Computed values

| compound | symmetry | case | theory | volume [Å³ per atom] | experimental value |
|---|---|---|---|---|---|
| Zr3Sn | P63/mmc | - | r2SCAN meta-GGA | 22.3 | Zr3Sn (Pm-3n): volume 22.31 Å³/atom (diffraction) |
| BaBiS3 | Imma | - | SevenNet-0 (machine-learned potential) | 29.2 | - |
| MoWPt8 | P4/m | - | EAM (force field) | 15.4 | - |
| MgGa2SiAs4 | I-42m | - | r²SCAN+D3(BJ)-ATM | 22.8 | - |
| Al4NP3 | Amm2 | +0.75% biaxial strain parallel to (001) | r2SCAN meta-GGA | 17.7 | - |
| Si5C3 | R3m | - | MACE-MPA-0 (machine-learned potential) | 12.2 | - |
| Cu2InGaTe4 | I-42m | - | r2SCAN meta-GGA | 28.8 | - |
| Ca2Zn2In | Immm | - | DFT (PBEsol) | 23.5 | - |
| Mg3Zn2 | Immm | - | HSE06 hybrid DFT | 19.7 | - |
| Cd2Hg2SeS2Te | Pm | - | Hartree-Fock | 31.0 | - |
| Zr4Si2CN | P-3m1 | - | r²SCAN-L | 15.9 | - |
| Sc2HfTe4 | Cmmm | - | vdW-DF2 | 31.2 | - |
| Ge7Si3 | R3m | +2.4% biaxial strain in the (11-20) plane | MACE-MPA-0 (machine-learned potential) | 23.2 | - |
| TiTa2Mo3 | Cmm2 | - | EAM (force field) | 16.7 | - |
| Hf3TiGa4Sb4 | I4mm | - | r²SCAN+SOC | 20.8 | - |
| Ta4Nb3 | I4/mmm | - | DFT (PBEsol) | 17.6 | - |
| Y2ScInN4 | Cmmm | +2.4% biaxial strain parallel to (001) | DFT (PBEsol) | 13.7 | - |
| Ga2AlNAs2 | I-4m2 | under 10 GPa | r2SCAN meta-GGA | 16.9 | - |
| MgTiZn | P4/nmm | - | HISS+SOC | 17.5 | - |
| Ga3NAs2 | I-4m2 | - | PET-OMat-S (machine-learned potential) | 19.1 | - |
| Sr2CAs2ClBr | Cm | uniaxial strain ∥ [010]: -1% | HSE06 hybrid DFT | 29.8 | - |
| B2NAs | I-42d | - | r2SCAN meta-GGA | 9.3 | - |
| Ir4Ga3Zn | P4/mmm | - | r2SCAN meta-GGA | 13.7 | - |
| Rh2CuAl | P4/mmm | - | WC | 13.0 | - |
| MgAgAs-type TiPtGe | - | - | DFT-LDA | 16.9 | - |
| Cd2HgSe3 | Cc | - | optPBE-vdW | 30.5 | - |
| Mo2SnN | P63/mmc | - | HSE12s | 14.5 | - |
| SnGe4 | Imma | +2.4% biaxial strain parallel to (100) | GFN1-xTB (tight binding) | 26.3 | - |
| BaHOBr | P3m1 | - | MACE-MPA-0 (machine-learned potential) | 23.1 | - |
| TaVSn2 | I4mm | under 1 GPa | HSE06 hybrid DFT | 20.4 | - |
| Mg5S4Te | I-4m2 | - | MACE-MPA-0 (machine-learned potential) | 25.3 | - |
| Sc3Rh2 | P-3m1 | - | r2SCAN meta-GGA | 19.5 | - |